DFT results

At the DFT-PBEsol level, GaAl₂NP₂ (space group Cm, #8) shows a calculated E_gap of 0.39 eV.

At the DFT (LDA) level, YInSc₂Al₂N₆ (space group Cm, #8) shows a calculated E_gap of 0.97 eV.

At the GW (G₀W₀@r2SCAN) level, SiGe3Te4I4 (space group P1) shows a calculated E_gap of 1.19 eV.

At the hybrid DFT (HSE06) level, CdMg₄O₅ (space group I4̄m2, #119) shows a calculated E_gap of 3.35 eV.

At the hybrid DFT (HSE06) level, Ti₄AuZn (space group P4/mmm, #123) (constrained to the Ti₄NiZn lattice) shows a calculated E_gap of 0.00 eV.

At the hybrid DFT (HSE06) level, Ti₂C (space group P3̄m1, #164) shows a calculated E_gap of 0.00 eV.

According to hybrid DFT (HSE06), CaOF (space group C2/m, #12) has a calculated E_gap of 5.81 eV.

At the MS-B86bl level, Hf₂ZnN (space group R3̄m, #166) (+1.2% equibiaxial strain in (0001)) shows a calculated E_gap of 0.00 eV.

According to WC, KMg4Sb3 (space group R-3m) (+3% biaxial strain in the (0001) plane, other dimensions held) has a calculated E_gap of 0.41 eV.

At the r2SCAN0 level, CdHgZn₂S₄ (space group I4̄, #82) shows a calculated E_gap of 2.96 eV.

According to DFT-PBEsol, Mg2ZnCdPt2O8 (space group Imm2) (-1% uniaxial strain along [010]) has a calculated E_gap of 0.92 eV.

According to DFT (LDA), Na₃Ti₂CoO₆ (space group C2/m, #12) has a calculated E_gap of 0.57 eV.

At the LAK level, PNO (space group P3₂, #145) shows a calculated E_gap of 6.43 eV.

According to hybrid DFT (HSE06), AuNiSb (space group F4̄3m, #216) has a calculated E_gap of 0.00 eV.

According to M05, Cd₃Se₂Te (space group Pmm2, #25) has a calculated E_gap of 2.39 eV.

At the SCAN+rVV10 level, YBiO₄ (space group P2/c, #13) shows a calculated E_gap of 1.08 eV.

At the hybrid DFT (HSE06) level, Bi2SbS (space group R-3m) shows a calculated E_gap of 0.00 eV.

According to PBE0-1/3, tetragonal SiS₂ (+1.6% (001) biaxial strain, out-of-plane dimension fixed) has a calculated E_gap of 5.71 eV.

According to DFT (r2SCAN), LiCN (space group Pnma, #62) has a calculated E_gap of 6.13 eV.

At the hybrid DFT (HSE06) level, Mg₃HgS₂SeTe (space group Cm, #8) shows a calculated E_gap of 1.60 eV.

At the hybrid DFT (HSE06) level, RbLiCdS₂ (space group I4̄m2, #119) shows a calculated E_gap of 3.05 eV.

According to DD-RSH-CAM, BeZn₄S₄Se (space group R3m, #160) has a calculated E_gap of 3.60 eV.

According to DFT-PBEsol, LiLa2RuO6 (space group P21/c) (remark: not the ground state) has a calculated E_gap of 0.19 eV.

At the TM level, CrSe2 (space group Pa-3) shows a calculated E_gap of 0.00 eV. In the lab, CrSe2 (1H (trigonal prismatic) monolayer, P63/mmc) shows a band gap of 0.75 eV (monolayer, film, nanostructure, scanning tunneling spectroscopy).

According to hybrid DFT (HSE06), Mg₅CdS₆ (space group C2/m, #12) has a calculated E_gap of 3.07 eV.

According to evGW0@r2SCAN, RbLiCd3O4 (space group Cm) (+1% uniaxial strain along [010]) has a calculated E_gap of 1.98 eV.

At the B3PW91 level, CuAu-type CuGaTe₂ shows a calculated E_gap of 1.02 eV. In experiments on CuGaTe2 (chalcopyrite, I-42d), the band gap is 1.24 eV (direct).

At the vdW-DF-cx level, MoRu₂Ni (space group P6̄m2, #187) shows a calculated E_gap of 0.00 eV.

At the CAM-B3LYP level, metacinnabar (HgS) shows a calculated E_gap of 2.70 eV. When HgS (F-43m) is measured, the optical gap is 0.54 eV (film, absorption edge from transmission and reflection).

At the hybrid DFT (HSE06) level, LiLu₂RuO₆ (space group P2₁/c, #14) (under uniaxial strain of -2.4% in the [010] direction) shows a calculated E_gap of 2.22 eV.

At the hybrid DFT (HSE06) level, Ca₄Sc₄Ga₂O₁₃ (space group I4̄2m, #121) shows a calculated E_gap of 5.00 eV.

At the HSE12 level, HfZr₃C₂N₂ (space group Pmmm, #47) (constrained to the HfTi₃C₂N₂ lattice) shows a calculated E_gap of 0.00 eV.